PBEsol+DMFT run on Cu3Cr (Pmmn, #59), +2% biaxial strain in the (001) plane, other dimensions held finished: max. long-lived d moment (PM state) = 4.067 μ_B, highest instantaneous on-site magnetic moment of the d electrons = 4.190 μ_B
MACE-MPA-0+D3(BJ) (machine-learned potential) run on NbAu3SeTe3 (R3m, #160) finished: average volume per atom = 27.4 Å^3/atom
PBEsol+DMFT run on Co2Cu2Ni3 (C2/m, #12) finished: max. long-lived d moment (PM state) = 1.027 μ_B, highest instantaneous on-site magnetic moment of the d electrons = 1.661 μ_B, ratio of the quasiparticle effective mass to the band mass = 2.463
PET-OMAD-S+D3(BJ) (machine-learned potential) run on CBr4 (I-42m, #121), at 3 GPa finished: average volume per atom = 22.6 Å^3/atom; vs experimental value: CBr4 (C2/c) at ambient pressure: volume 31.88 Å³/atom (diffraction)
DFT (PBEsol) run on Ga3AlAsSb3 (P3m1, #156), -1% biaxial strain in the (0001) plane finished: density of states N(E) averaged over approximately EF ± 0.2 eV = 0.033 states/eV per atom, strain energy per atom = 2.407 meV atom⁻¹, average in-plane normal stress (+ tensile, − compressive) = -1.324 GPa
HSE06+BSE run on AlCr2ScO6 (R3, #146), +1.6% uniaxial strain along [0001] finished: exciton binding energy (lowest direct state) = 2.251 eV
optPBE-vdW run on NiRhSi3Ge (P2/m, #10) (remark: doubtful: it includes the strain energy of another functional's geometry) finished: formation energy from the elements = -0.23 eV per atom
OFR2 run on Fe3C (R-3c, #167), spins up-up-down (remark: doubtful) finished: energy relative to the FM-initialized state = 100.7 meV per Fe atom
r²SCAN+D3(BJ) run on 1T-TaSe2 (P-3m1) finished: ρ = 8.509 g/cm³, average nearest-neighbor distance = 2.592 Å, a-axis lattice constant = 3.485 Å, unit cell dimension c = 6.286 Å, average Ta-site bond length (6 nearest neighbors) = 2.592 Å; vs experimental value: density 8.569 g/cm³ (1T), a = 3.477, c = 6.272 Å (1T)
DFT (r2SCAN) run on AlNaS2 (P-3m1, #164) (remark: doubtful) finished: reciprocal of the direction-averaged inverse hole effective mass = 0.816 mₑ
r²SCAN+SOC run on Bi2ZrTi3P2 (P-6m2, #187), at 10 GPa finished: density of states N(E) averaged over approximately EF ± 0.4 eV = 0.449 states/eV per atom
DFT (PBEsol) run on Ta5V3 (P4/mmm, #123) finished: density of states N(E) averaged over approximately EF ± 0.2 eV = 1.578 states/eV per atom